At the r2SCAN level, potassium thallium cadmium fluoride (K₂TlCd₂F₇) (I4/mmm) shows a computed direct gap Eg^dir of 4.87 eV and a computed band gap including spin-orbit coupling of 4.44 eV.

At the HSE06 level, rubidium cobalt oxide (Rb₅Co₂O₄) (P-1) shows a computed direct gap Eg^dir of 2.64 eV.

At the HSE06 level, LaAsP (P2₁/c) shows a computed direct gap Eg^dir of 1.24 eV and a computed band gap including spin-orbit coupling of 0.31 eV.

At the HSE06 level, cesium cobalt titanium selenide (CsCoTiSe₃) (P2₁/m) shows a computed direct gap Eg^dir of 0.98 eV.

At the r2SCAN level, actinium tin oxide (Ac₂Sn₂O₇) (Fd-3m) shows a computed direct gap Eg^dir of 3.06 eV and a computed band gap including spin-orbit coupling of 2.92 eV.

According to HSE06, barium neptunium selenide (Ba₂Np₃Se₈) (C2/m) has a computed direct gap Eg^dir of 1.96 eV.

At the HSE06 level, thallium silver mercury fluoride (TlAg₂HgF₈) (F222) shows a computed direct gap Eg^dir of 1.60 eV and a computed band gap including spin-orbit coupling of 1.48 eV.

According to HSE06, MoNb₁₅O₄₀F (C2) has a computed direct gap Eg^dir of 3.45 eV and a computed band gap including spin-orbit coupling of 3.29 eV.

At the HSE06 level, La10Se19 (P42/n) shows a computed direct gap Eg^dir of 1.17 eV and a computed band gap including spin-orbit coupling of 1.04 eV.

According to HSE06, PdSeO₃ (C2/m) has a computed direct gap Eg^dir of 2.19 eV and a computed band gap including spin-orbit coupling of 2.17 eV. In experiments on PdSeO3 (P21/m), the optical gap is 2.71 eV (nanostructure, 2 layers, UV-vis absorption).

At the HSE06 level, strontium gadolinium cobalt oxide (Sr₃GdCoO₆) (R-3c) shows a computed direct gap Eg^dir of 4.20 eV.

At the HSE06 level, rubidium thallium mercury bromide (Rb₂Tl₂HgBr₆) (C2/m) shows a computed direct gap Eg^dir of 2.76 eV, a computed band gap including spin-orbit coupling of 2.70 eV and a computed direct gap Eg,dir with spin-orbit coupling included of 2.70 eV.

At the HSE06 level, potassium yttrium zinc bromide (KYZnBr₆) (P-31c) shows a computed direct gap Eg^dir of 4.76 eV, a computed band gap including spin-orbit coupling of 4.60 eV and a computed direct gap Eg,dir with spin-orbit coupling included of 4.60 eV.

According to HSE06, cesium silver bismuth iodide (Cs₂AgBiI₆) (Fm-3m) has a computed direct gap Eg^dir of 2.39 eV, a computed band gap including spin-orbit coupling of 1.10 eV and a computed direct gap Eg,dir with spin-orbit coupling included of 1.74 eV.

At the HSE06 level, barium lanthanum protactinium sulfide (Ba₂LaPaS₆) (P2₁/c) shows a computed direct gap Eg^dir of 3.24 eV, a computed band gap including spin-orbit coupling of 3.06 eV and a computed direct gap Eg,dir with spin-orbit coupling included of 3.10 eV.

At the GW (G0W0 from r2SCAN) level, BaHfAs₂O₈ (C2/m) shows a computed direct gap Eg^dir of 7.25 eV, a QP renormalization factor Z_VBM of 0.78, a Z(CBM) of 0.84, a computed band gap including spin-orbit coupling of 7.22 eV and a computed direct gap Eg,dir with spin-orbit coupling included of 7.25 eV.

At the HSE06 level, sodium thallium silver chloride (Na₂TlAg₃Cl₆) (C2/m) shows a computed direct gap Eg^dir of 3.95 eV, a computed band gap including spin-orbit coupling of 3.38 eV and a computed direct gap Eg,dir with spin-orbit coupling included of 3.82 eV.

According to HSE06, zirconium vanadium iodide (ZrVI₆) (P-31m) has a computed direct gap Eg^dir of 2.21 eV and a computed band gap including spin-orbit coupling of 2.11 eV.

According to HSE06, PoO₂ (Fm-3m) has a computed direct gap Eg^dir of 4.19 eV, a computed band gap including spin-orbit coupling of 1.88 eV and a computed direct gap Eg,dir with spin-orbit coupling included of 3.67 eV.

At the HSE06 level, cubic CsSrCl3 (Pm-3m) shows a computed direct gap Eg^dir of 6.60 eV and a computed band gap including spin-orbit coupling of 6.39 eV.

According to HSE06, AgS₂O₆F₂ (P-1) has a computed direct gap Eg^dir of 2.25 eV.

According to HSE06, zirconium selenide (ZrSe₂) (I4/m) has a computed direct gap Eg^dir of 1.33 eV and a computed band gap including spin-orbit coupling of 1.19 eV. Experiment gives ZrSe2 (1T, P-3m1) a band gap of 1.2 eV. Experiment gives ZrSe2 (P-3m1) a smallest direct gap of 1.61 eV.

According to HSE06, La₅Ge₃N₉ (Aea2) has a computed direct gap Eg^dir of 3.25 eV and a computed band gap including spin-orbit coupling of 3.13 eV.

According to r2SCAN+rVV10, barium silver indium telluride (Ba₃Ag₃InTe₆) (Cmc2₁) has a computed direct gap Eg^dir of 0.97 eV and a computed band gap including spin-orbit coupling of 0.84 eV.

According to HSE06, Pr₆Cs₄C₂I₁₃ (I4₁/amd) (remark: 4f levels left out) has a computed direct gap Eg^dir of 0.71 eV.

According to HSE06, spinel Ga₂CdO₄ has a computed direct gap Eg^dir of 3.50 eV and a computed band gap including spin-orbit coupling of 3.40 eV. Experimentally, it has a band gap of 3.5 eV (powder, diffuse reflectance).

At the HSE06 level, the Sr-Ca-Zn-Sn compound SrCaZnSn (F-43m) shows a computed direct gap Eg^dir of 0.35 eV, a computed band gap including spin-orbit coupling of 0.19 eV and a computed direct gap Eg,dir with spin-orbit coupling included of 0.30 eV.

According to HSE06, Ga₂SiO₄F₂ (Pnma) has a computed direct gap Eg^dir of 6.13 eV and a computed band gap including spin-orbit coupling of 6.13 eV.

According to HSE06, C₁₃H₁₈BrNO₂ (P-1) has a computed direct gap Eg^dir of 3.96 eV and a computed band gap including spin-orbit coupling of 3.82 eV.

At the HSE06 level, lithium barium uranium nitride (LiBaUN₃) (P2₁/m) shows a computed direct gap Eg^dir of 2.45 eV, a computed band gap including spin-orbit coupling of 2.20 eV and a computed direct gap Eg,dir with spin-orbit coupling included of 2.33 eV.

At the HSE06 level, FeLaTeO₆ (P-31c) shows a computed direct gap Eg^dir of 3.84 eV and a computed band gap including spin-orbit coupling of 3.78 eV.

At the HSE06 level, Rb2AgSnBr5 (Cmc21) shows a computed direct gap Eg^dir of 3.19 eV, a computed band gap including spin-orbit coupling of 2.97 eV and a computed direct gap Eg,dir with spin-orbit coupling included of 3.11 eV.